First-principles data

| formula | space group | theory | remark | highest zone-center phonon [cm⁻¹] | lab value |
|---|---|---|---|---|---|
| V2O5 | P4/nmm, no. 129 | r2SCAN+rVV10 | without LO-TO splitting | 1027 | V2O5 (Pmmn): highest zone-centre phonon = 992 cm⁻¹ (Raman spectroscopy) |
| Lu(SeO3)F | P2_1/m, no. 11 | hybrid DFT (HSE06) | without LO-TO splitting | 897 | - |
| WMo4Te4Se6 | Cm, no. 8 | DFT (r2SCAN) | without LO-TO splitting | 338 | - |
| LiYP2S6 | P-31c | r2SCAN+D4 | without LO-TO splitting | 574 | - |
| OsSbTe | P2_1/c, no. 14 | r2SCAN+rVV10 | without LO-TO splitting | 239 | - |
| NaMgF3 | I4/mcm | DFT (r2SCAN) | without LO-TO splitting | 548 | - |
| BeThB2O6 | Pca2_1, no. 29 | DFT (r2SCAN) | without LO-TO splitting | 1179 | - |
| Cs2MoSe4 | Pnma, no. 62 | r2SCAN+rVV10 | without LO-TO splitting | 366 | - |
| TlZn(CN)3 | R-3c | DFT (r2SCAN) | without LO-TO splitting | 2221 | - |
| Ta(TeO3)2Cl | P-1 | r2SCAN+rVV10 | without LO-TO splitting | 997 | - |
| TlHCO2 | Cmcm, no. 63 | DFT (r2SCAN) | without LO-TO splitting | 2899 | - |
| MgBeBr4 | Cmcm | DFT (r2SCAN) | without LO-TO splitting | 595 | - |
| Cs2Ni3S4 | Fmmm, no. 69 | DFT (r2SCAN) | without LO-TO splitting | 375 | - |
| K2TiO3 | Cmcm | r2SCAN+rVV10 | without LO-TO splitting | 822 | - |
| MoO3 | Pm, no. 6 | r2SCAN+rVV10 | without LO-TO splitting | 1070 | MoO3 (orthorhombic alpha, Pnma): highest zone-centre phonon = 996 cm⁻¹ (300 K, micro-Raman) |
| zircon-type ScPO4 | - | r2SCAN+rVV10 | without LO-TO splitting | 1086 | - |
| KHoTi2O6 | Cmmm, no. 65 | DFT (r2SCAN) | without LO-TO splitting | 840 | - |
| PbGe2Br3Cl3 | P31m, no. 157 | r2SCAN+rVV10 | without LO-TO splitting | 206 | - |
| Lu2TeS2 | R-3m | DFT (r2SCAN) | without LO-TO splitting | 258 | - |
| MgZn(SeCN)4 | P-1 | DFT (r2SCAN) | without LO-TO splitting | 2168 | - |
| Tl2CaZnF6 | Fm-3m, no. 225 | hybrid DFT (HSE06) | without LO-TO splitting | 471 | - |
| KYO2 | R-3m, no. 166 | DFT (r2SCAN) | without LO-TO splitting | 480 | - |
| HoCuSnCl6 | P3, no. 143 | DFT (r2SCAN) | without LO-TO splitting | 294 | - |
| HgSb2S4 | C2/m, no. 12 | r2SCAN+rVV10 | without LO-TO splitting | 352 | - |
| Bi4Si9O24 | P-6, no. 174 | DFT (r2SCAN) | without LO-TO splitting | 1131 | - |
| TlCl | Pm-3m | r2SCAN+rVV10 | without LO-TO splitting | 61 | zone-centre TO phonon = 63 cm⁻¹ (infrared reflectivity oscillator fit) |
| Pr2CoScO6 | P21/c | DFT (r2SCAN) | without LO-TO splitting | 712 | - |
| K2SiAs2 | Ibam, no. 72 | r2SCAN+rVV10 | without LO-TO splitting | 419 | - |
| Lu2ZnS4 | Pnma | DFT (r2SCAN) | without LO-TO splitting | 375 | - |
| CsC2O2 | C2/m, no. 12 | r2SCAN+rVV10 | without LO-TO splitting | 1788 | - |
| YBr4O(ClO2) | P-1, no. 2 | r2SCAN+rVV10 | without LO-TO splitting | 909 | - |
| NaN3 | P4/mbm, no. 127 | DFT (r2SCAN) | without LO-TO splitting | 2171 | - |